Within HSE06@PBE, ordered MgS₀.₅Se₀.₅ (space group Pmmn, #59) is found to have a computed band gap of 2.89 eV.

Within HSE06 hybrid DFT, Ta7VAu4 (space group I4mm) is found to have a computed band gap of 0.00 eV.

Within HSE06+D3, Ga6Al2Se5S3 (space group P3m1) is found to have a computed band gap of 1.88 eV.

CsNa2VSe4 (space group I-42m) was studied in DD-PBE0, where its computed band gap equals 2.25 eV.

Within r2SCAN+D3(BJ)-ATM+SOC, platinum palladium silicide (Pt₂Pd₃Si₄) (space group P3m1, #156) (at 2.5 GPa) is found to have a computed band gap of 0.00 eV.

Sb₃Se₄ (space group R3̄m, #166) was studied in HSE06+D3(BJ), where its computed band gap equals 0.00 eV.

Within DFT (PBEsol), cesium potassium molybdenum bromide (CsKMoBr₆) (space group F4̄3m, #216) (on the lattice of CsKUBr6) is found to have a computed band gap of 0.00 eV.

Sb4MnSe8 (space group R-3m) (on the lattice of Ti4MnSe8) was studied in HSE06 hybrid DFT, where its computed band gap equals 0.00 eV.

cinnabar-type HgO (+0.75% biaxial strain in the (10-10) plane) was studied in vdW-DF-C09, where its computed band gap equals 0.50 eV. Experimentally, unstrained HgO (Pnma) has a band gap of 1.9 eV (powder).

Within HSE06 hybrid DFT, barium zinc oxide (BaZnO₂) (space group P3₁21, #152) (+1% uniaxial strain along [0001]) is found to have a computed band gap of 3.93 eV.

K2NiF4-type Ca₂GeO₄ (-0.75% biaxial strain in the (001) plane) was studied in DFT (PBEsol), where its computed band gap equals 3.35 eV.

cobalt platinum germanide (CoPt₇Ge₄) (space group Pm, #6) was studied in optPBE-vdW, where its computed band gap equals 0.00 eV.

Within r2SCAN meta-GGA, titanium platinum silicide (Ti₃PtSi₄) (space group Pm, #6) (-1.5% uniaxial strain along [001]) is found to have a computed band gap of 0.00 eV.

lutetium bismuth oxide (LuBiO₄) (space group P2₁/c, #14) (-1% uniaxial strain along [001]) was studied in DFT (PBEsol), where its computed band gap equals 0.69 eV.

intermetallic Sc₂MnCuSn₄ (space group Amm2, #38) was studied in v2-sregTM, where its computed band gap equals 0.00 eV.

strontium niobium iridium oxide (Sr₂NbIrO₆) (space group Fm3̄m, #225) was studied in HSE06 hybrid DFT, where its computed band gap equals 3.15 eV.

zinc-blende CoN (+2% biaxial strain in the (110) plane) was studied in v2-sregTM, where its computed band gap equals 0.00 eV.

Within DFT (PBEsol), LiYTi2O6 (space group R3) (+0.5% uniaxial strain along [11-20]) is found to have a computed band gap of 3.14 eV.

Ta3Zr2Fe2 (space group C2/m) (+1.2% biaxial strain in the (001) plane) was studied in HSE06 hybrid DFT, where its computed band gap equals 0.00 eV.

Sn5SSe3Te (space group R3m) (at 4 GPa) was studied in MS1, where its computed band gap equals 0.00 eV.

Within DFT-LDA, CdB₂O₄ (space group I4/m, #87) (-1.2% uniaxial strain along [001]) is found to have a computed band gap of 2.78 eV.

CH₄N₂O (space group Pnma, #62) was studied in TPSS, where its computed band gap equals 5.59 eV.

intermetallic SrCaCu₂Al₆ (space group Amm2, #38) was studied in HSE06 hybrid DFT, where its computed band gap equals 0.00 eV.

lead cadmium sulfide (Pb₂CdS₃) (space group Amm2, #38) was studied in mBEEF, where its computed band gap equals 1.00 eV.

Within HSE06 hybrid DFT, η-AuSn4 (space group Ccce) (started as Ccce) is found to have a computed band gap of 0.00 eV.

potassium magnesium antimonide (KMg₄Sb₃) (space group R3̄m, #166) was studied in HSEsol, where its computed band gap equals 1.14 eV.

InCrFCl2 (space group P4/mmm) (spins up-up-down) was studied in HSE06 hybrid DFT (remark: doubtful), where its computed band gap equals 1.33 eV.

Within PBEsol+SOC, intermetallic TiFe₂In (space group P4/mmm, #123) is found to have a computed band gap of 0.00 eV.

Within HSE06 hybrid DFT, SrCuOF (space group P4/nmm, #129) is found to have a computed band gap of 1.67 eV.

Within PBE0, barium scandium tantalum oxide (Ba₂ScTaO₆) (space group P4/mmm, #123) (-1% uniaxial strain along [001]) is found to have a computed band gap of 3.10 eV. Measurements on unstrained Ba2ScTaO6 (Fm-3m) find a band gap of 4.66 eV (powder, diffuse reflectance).

GeBi2Se2Te2 (space group R-3m) (at 2 GPa) was studied in BLYP, where its computed band gap equals 0.00 eV.

nickel cobalt silicide (NiCoSi) (space group P4/nmm, #129) (on the lattice of RuCoSi) was studied in PBEsol+SOC, where its computed band gap equals 0.00 eV.